Simulation summary

When a two-dimensional crystal of TiMoSe₃Te is calculated with WC (remark: doubtful: it includes the strain energy of another functional's geometry), the formation enthalpy is -0.68 eV per atom.
Experimentally, unstrained ZnSe (zinc blende, F-43m) has a highest zone-centre phonon of 205 cm⁻¹ (powder, 300 K, Raman scattering). We ran DFT (PBEsol) on zinc-blende ZnSe (F-43m) (+2.4% biaxial strain in the (001) plane) (remark: without LO-TO splitting) and found that its top zone-centre optical mode is 203 1/cm.
We ran DFT (PBEsol) on Zn₂Sn₂S₃Se (P3m1) and found that its formation enthalpy is -0.46 eV per atom.
We ran optB86b-vdW on Mo₃WS₆Te₂ (Imm2) and found that its calculated Eg is 0.36 eV.
We ran AM05 on GeTa₄C₄Sn (P3m1) (remark: doubtful: it includes the strain energy of another functional's geometry) and found that its formation enthalpy is 0.20 eV per atom.
When Ni₃CoSi₈ (Cmmm) is calculated with DFT (PBEsol), the lattice parameter a is 7.576 Å, the lattice constant b is 10.67 Å, the c-axis length is 3.795 Å, the density ρ is 4.976 g/cm3 and the average nearest-neighbour interatomic distance is 2.300 Å.
We ran DFT (r2SCAN) on VTiHf₂N₄ (P4mm) (pressure: 8 GPa) and found that its relative volume variation is -2.728 %.
When Ti₃HfO₈ (C222) is calculated with GW (G0W0@PBEsol), the calculated Eg^dir is 3.829 eV.
As measured, GaAs (F-43m) has a Poisson's ratio of 0.24, a Knoop hardness of 750 kgf/mm² (300 K), a longitudinal speed of sound of 5.24 km/s, a transverse speed of sound of 3.35 km/s (300 K) and a Debye temperature of 344 K (cubic). We ran DFT (LDA) on zinc-blende GaAs (F-43m) and found that its Hill-averaged Poisson ratio is 0.241, its empirically estimated Vickers hardness is 6.934 GPa, its polycrystalline longitudinal elastic wave velocity vl is 4.990 km s⁻¹, its polycrystalline transverse sound velocity is 2.914 km s⁻¹ and its Debye temperature (elastic) is 342.3 K.
We ran HSE06@PBE on Sn₂PbBaO₆ (Imm2) and found that its calculated Eg is 2.43 eV.
In the lab, MgF2 (P42/mnm) shows a volume of 10.87 Å³/atom (diffraction). We ran PET-MAD-S 1.6 (machine-learned potential) on fluorite-type MgF₂ (Fm-3m) and found that its average volume per atom is 9.9 Å^3/atom.
We ran r2SCAN+rVV10 on AlScBN₃ (P3m1) (remark: doubtful) and found that its CBM effective mass is 2.24 m0.
In the lab, InCuO2 (R-3m) shows a volume of 13.60 Å³/atom (diffraction). When 2H-InCuO₂ (P6₃/mmc) is calculated with PET-MAD-S 1.6 (machine-learned potential), the average volume per atom is 13.6 Å^3/atom.
We ran HSEsol on a sheet of Sn4S5Se3 (+0.5% uniaxial strain in its plane, at right angles to a shortest lattice vector) and found that its calculated Eg^dir is 1.741 eV.
When TiGdGe (I4/mmm) is calculated with DFT (r2SCAN), the calculated Eg is 0.00 eV.
We ran optB88-vdW on InAgPI (R3m) and found that its density of states N(E) averaged over approximately EF ± 0.2 eV is 0.302 states/eV per atom and its ⟨vF⟩ is 5.077 10⁵ m/s.